Computed values

According to r2SCAN, L21 TiCu2Al (biaxially strained by +2.4% in the (111) plane) has a volume of 13.9 Å³/atom. In experiments on unstrained TiCu2Al (Fm-3m), the volume is 13.66 Å³/atom (diffraction).
At the r2SCAN level, wolframite indium orthotantalate (under +0.75% shear between [100] and [010]) shows a mean distance to the nearest neighbour of 1.966 Å, a shortest distance from Ta to its first shell of neighbours of 1.895 Å and a longest distance from Ta to its first shell of neighbours of 2.138 Å.
According to LDA, Br1 Cd1 Cl2 Rb1 in No. 123 has a bulk modulus of 41 GPa.
According to PBEsol, C3 Cr2 Hf2 in No. 12 has a volume of 11.4 Å³/atom.
At the HSE06@PBE level, a sheet of Bi1 Sb1 Se3 shows a computed smallest direct gap of 1.491 eV.
At the HSE06 level, As1 Ru1 S1 in No. 4 shows a computed smallest direct gap of 2.140 eV and a hole mass (harmonic mean over directions) of 1.121 m_e.
At the PBEsol level, Al7 As2 N3 Sb2 in No. 1 (remark: doubtful) shows an electron effective mass of 0.40 m_e.
According to LDA, fcc Ir in Fm-3m has a density of states within about 0.2 eV of the Fermi level of 0.875 states/eV per atom, a mean Fermi velocity of 8.271 10⁵ m/s, a shear modulus (Hill average) of 237.5 GPa, a Young's modulus (Hill average) of 596.4 GPa, an elastic constant C11 of 634.8 GPa and an elastic constant C12 of 293.2 GPa. Experiment gives Ir (Fm-3m) a shear modulus of 209.7 GPa, a Young's modulus of 524 GPa (bulk value), a C11 of 580 GPa (single crystal, 300 K) and a C12 of 242 GPa (single crystal, 300 K).